Simulation summary

Cs2Ge2Cl3I3 (P-4m2), in the Cs2Sn2Cl3I3 lattice; GGA-PBE; calculated smallest direct gap: 1.013 eV
cubic PbTiO3; MS2; calculated smallest direct gap: 1.855 eV
brownmillerite Ba2In2O5, +0.5% axial strain in the [001] direction; PBE+D3(BJ); calculated smallest direct gap: 0.985 eV; vs experiment: Ba2In2O5 (Ima2): optical gap 2.94 eV (at an unstated temperature, by diffuse reflectance spectroscopy, on a polycrystal)
KAgTe (P4/nmm), +1.5% uniaxial strain along [100], other dimensions held; SCAN; calculated smallest direct gap: 1.105 eV
matlockite-type SrFCl (P4/nmm); HSE06@PBE; calculated smallest direct gap: 7.335 eV
Ge2ZrHfO6 (P4/mmm); HSEsol; calculated smallest direct gap: 2.455 eV
Na6Cl5I (Cmmm); r²SCAN; calculated smallest direct gap: 5.333 eV
LiTaO3 (P4/mbm); GGA-PBEsol; calculated smallest direct gap: 2.777 eV; vs experiment: LiTaO3 (R3c): smallest direct gap 4.9 eV (298 K)